KRbCd2F6 (potassium rubidium cadmium fluoride) in Fm-3m
functional: DFT (PBEsol)
atomic volume: 17.2 Å^3/atom

Rb2SrCaAs2 in P-4m2, neutral Ca vacancy, 24-atom cell
functional: DFT-LDA
remark: doubtful: the moment doesn't fit the electron count, so bands are partly filled on this k-mesh
total spin moment ms of the cell: 1.852 μB
highest spin magnetic moment among all atomic sites: 0.153 μB

intermetallic Zr4Zn3Al in P4/mmm, (110) surface, 6.5 Å slab
functional: DFT (PBEsol)
near-Fermi-level density of states (DOS, window half-width ≈ 0.2 eV): 1.047 states/eV per atom

TaNbC2 (tantalum niobium carbide) in R3m, (11-20) surface, 9.3 Å slab
functional: DFT (PBEsol)
work function Φ: 3.97 eV

Sc8C4Sb2AsP in Imm2
functional: r2SCAN meta-GGA
formation enthalpy: -0.97 eV per atom

Nb3Se4 (niobium selenide) in P63/m
functional: HSE06 hybrid DFT
calculated VBM–CBM gap: 0.00 eV
experiment: band gap 0 eV (a metal, no gap)

CsRbCaCl4 (cesium rubidium calcium chloride) in I4mm, (100) surface, 8.0 Å slab
functional: HSE06 hybrid DFT
calculated VBM–CBM gap: 5.59 eV

SrCa5O6 (strontium calcium oxide) in C2/m
functional: r2SCAN meta-GGA
remark: doubtful
electron band mass: 0.56 m₀

xifengite (Fe5Si3), Co dopant on a Si site (Co_Si), 1/12 substitution
functional: HSE06 hybrid DFT
remark: doubtful: the cells may differ in a second way, such as a distortion that only some of them made, so their differences needn't come from the stated change
substitution energy: -0.08 eV

VO2 in Imma
functional: OFR2
total spin moment ms of the cell: 8 μB
highest spin magnetic moment among all atomic sites: 1.062 μB

YCoRuGe2 (yttrium cobalt ruthenium germanide) in I-4m2, (100) surface, 8.1 Å slab
functional: HSE06 hybrid DFT
calculated VBM–CBM gap: 0.00 eV

Cs2SrSn2S4 (cesium strontium tin sulfide) in C2/m, (110) surface, 7.9 Å slab
functional: DFT-LDA
conduction band minimum below the vacuum level: 2.91 eV

Hf3N in R-3c, (10-10) surface, 8.0 Å film
functional: HSE06 hybrid DFT
remark: doubtful: it includes the strain energy of another functional's geometry
γ_surf: 2.32 J m⁻²

CaMnIrGe2 (calcium manganese iridium germanide) in I-4m2
functional: r2SCAN meta-GGA
a-axis length: 4.041 angstrom
cell length c: 10.88 angstrom
mass per unit volume: 8.084 g/cm^3
average nearest-neighbor distance: 2.607 angstrom
minimum distance between any two atoms: 2.476 angstrom

PdRb2N2O4Cl2 in Cmce, (001) surface, 11.6 Å slab
functional: DFT (PBEsol)
γ_surf: 0.07 J m⁻²

In3AlP4 (indium aluminum phosphide) in I-42m
functional: HSE06 hybrid DFT
calculated largest gap near EF: 2.087 eV
calculated E_LUMO − E_HOMO: 2.087 eV
experiment: In3AlP4 (alloy, P63mc): band gap 2.05 eV (nanostructure, 300 K, cathodoluminescence)

Ca2Zn3Ge (calcium zinc germanide) in Pmc21, (110) surface, 7.6 Å slab
functional: PET-OMAD-S (machine-learned potential)
γ_surf: 1.07 J m⁻²

L12 Ru3Nb, Pt dopant on a Ru site (Pt_Ru), 1/24 substitution
functional: r2SCAN meta-GGA
substitution energy: -1.15 eV

D019 SnTi3 in P63/mmc, Ir dopant on a Sn site (Ir_Sn), 1/6 substitution
functional: HSE06 hybrid DFT
near-Fermi-level density of states (DOS, window half-width ≈ 0.4 eV): 0.692 states/eV per atom

In3Sb2 (indium antimonide) in P-3m1, (10-10) surface, 12.7 Å slab
functional: r2SCAN meta-GGA
work function Φ: 4.30 eV

Ti5GaSb2 (titanium gallium antimonide) in I4/mcm, neutral Ga-on-Ti antisite defect (Ga_Ti) (6-fold site), cell size N_atoms = 32
functional: r2SCAN meta-GGA
mean outward NN displacement Δr around the defect: 0.041 angstrom
max. displacement of host atoms: 0.092 angstrom

AgYOSe in R-3m, (11-20) surface, 7.9 Å slab
functional: DFT-LDA
calculated direct gap Eg,dir: 1.179 eV

Cu3BiO4 in Pm-3n, Cl substituting for O, 1 in 16
functional: SevenNet-l3i5 (machine-learned potential)
substitution energy: 1.33 eV

Sc4Rh7Ge6 (scandium rhodium germanide) in Im-3m, Nb dopant on a Sc site (Nb_Sc), 1/8 substitution
functional: DFT (PBEsol)
substitution energy: 1.76 eV

Hf2Ta3VC6 (hafnium tantalum vanadium carbide) in P3m1, neutral Ta vacancy (Vac_Ta) (site 2 of 3), 48-atom supercell, referenced to the pure elements
functional: r²SCAN+SOC
formation enthalpy: 5.23 eV

ZnMg3Ge2O8 in R-3m
functional: DFT (PBEsol)
electron band mass: 0.29 m₀

Mg4RhPd2Ag in R-3m, neutral Ag vacancy, 32-atom cell
functional: r2SCAN meta-GGA
near-Fermi-level density of states (DOS, window half-width ≈ 0.4 eV): 0.387 states/eV per atom

intermetallic Ti5Ta in P-62m, (10-10) surface, 17.4 Å slab
functional: r2SCAN meta-GGA
remark: doubtful: it includes the strain energy of another functional's geometry
γ_surf: 1.92 J m⁻²

AcOH in F-43m, (110) surface, 4.1 Å slab
functional: TM
calculated direct gap Eg,dir: 2.937 eV

Sn6SiGe3 in R3m
functional: PET-OMAD-S (machine-learned potential)
atomic volume: 29.4 Å^3/atom

AgCdGaSe3 in Cc
functional: PET-OMat-S (machine-learned potential)
Debye temperature from elastic constants: 190.5 K

Cu2Cs2SSe in Amm2, neutral S vacancy (V_S), cell size N_atoms = 36
functional: DD-RSH-CAM
calculated largest gap near EF: 2.762 eV
calculated E_LUMO − E_HOMO: 2.762 eV